First-principles data

trigonal Hf₄S₂Se₅Te (P3m1, trigonal) | HSE06+D3(BJ) (remark: doubtful: it includes the strain energy of another functional's geometry) | formation energy -1.53 eV/atom
InMnAu2 (Fm-3m), on the lattice of MgMnAu2 | PBEsol+DMFT | largest lasting moment of a d shell in the paramagnet 3.669 μB | largest instantaneous moment of a d shell 3.776 μB
orthorhombic NiLa₂Sb (Pnma, orthorhombic) | r2SCAN meta-GGA | lattice constant a 8.273 Å | lattice constant b 4.591 Å | lattice constant c 11.74 Å | density 6.825 g/cm³ | mean distance to the nearest neighbour 2.722 Å; vs expt.: a = 8.256, b = 4.522, c = 11.955 Å (powder and single-crystal X-ray diffraction, on the paper's own axes)
Ga5N2PAs2 (R3m) | HSE06 hybrid DFT | theoretical band gap 0.00 eV
spinel cadmium indate, under 4 GPa | B1WC | theoretical smallest direct gap 2.478 eV
K2CaTiSe4 (P1) | r2SCAN meta-GGA | volume 27.2 Å³/atom
monoclinic Hg₃Zn₂S₂Te₃ (Cm, monoclinic) | BEEF-vdW | formation energy -0.25 eV/atom
tetragonal SnNiTl₂Te₄ (I4̄2m, tetragonal) | DFT (PBEsol) (remark: doubtful: it relaxed to a cell whose proportions differ from the given one's by over 8%) | volume 28.4 Å³/atom
WIrCu4 (F-43m) | DFT-LDA | formation energy 0.09 eV/atom
tetragonal ZnIr₃Mn₂ (P4/mmm, tetragonal) | MACE-MPA-0 (machine-learned potential) (remark: not the ground state) | bulk modulus 192 GPa
Ga2B2NAs3 (Amm2) | rSCAN (remark: doubtful: it includes the strain energy of another functional's geometry) | formation energy 0.11 eV/atom
trigonal Bi₂CN₂O₂ (P3̄m1, trigonal), -1.2% (101̄0) biaxial strain | HSE06 hybrid DFT | theoretical smallest direct gap 3.318 eV | energy relative to the unstrained cell 2.455 meV/atom | mean in-plane stress, positive in tension -1.941 GPa
cubic LiRb₂AsF₆ (Fm3̄m, cubic), -3.6% uniaxial deformation along [001], cell otherwise fixed | DFT (PBEsol) | energy relative to the unstrained cell 4.127 meV/atom | uniaxial stress, positive in tension -2.746 GPa
cubic RhCr (Pm3̄m, cubic) | RPA@PBEsol (remark: doubtful: it includes the strain energy of another functional's geometry) | formation energy 0.00 eV/atom
Hf4Ru3Co (Pmmm), -1% biaxial strain in the (001) plane | r2SCAN meta-GGA | theoretical band gap 0.00 eV
tetragonal Mo₅TiTa₂ (I4/mmm, tetragonal) | PET-MAD-S 1.6 (machine-learned potential) | lowest optical phonon at the zone centre (negative if imaginary) 118.0 cm⁻¹
monoclinic C₂₀H₈N₂S₄ (P2₁, monoclinic), under 3 GPa | HSE12 | theoretical smallest direct gap 2.464 eV
cubic Co₃Ir (Pm3̄m, cubic) | DFT (PBEsol) | net magnetic moment 1.39 μB/atom
CdI2-type silicon disulfide, under 8 GPa | HSE06+D3 | lattice constant a 3.193 Å | lattice constant c 5.309 Å | density 3.267 g/cm³ | mean distance to the nearest neighbour 2.255 Å | shortest distance from S to its first shell of neighbours 2.255 Å | longest distance from S to its first shell of neighbours 2.255 Å; vs expt.: SiS2 (orthorhombic, Ibam) at ambient pressure: density 2.02 g/cm³
Cd6S2Se3Te (Cm) | r2SCAN meta-GGA | volume 28.7 Å³/atom
monoclinic C₅H₄N₂O₂ (P2₁/m, monoclinic), under 1 GPa | r2SCAN+D3(BJ) | lowest optical phonon at the zone centre (negative if imaginary) 52.41 cm⁻¹
Pb2Sn3HgTe6 (C2/m) | vdW-DF-cx | density of states within about 0.4 eV of the Fermi level 0.281 states/eV per atom
BaFePdP2 (F222) | MACE-MPA-0 (machine-learned potential) | elastic Debye temperature 294.1 K
CaCu5-type lanthanum pentanickel (P6/mmm, hexagonal) | BEEF-vdW | density of states within about 0.2 eV of the Fermi level 0.982 states/eV per atom | spin polarisation near the Fermi level -42.83 % | largest spin moment on one atom 0.360 μB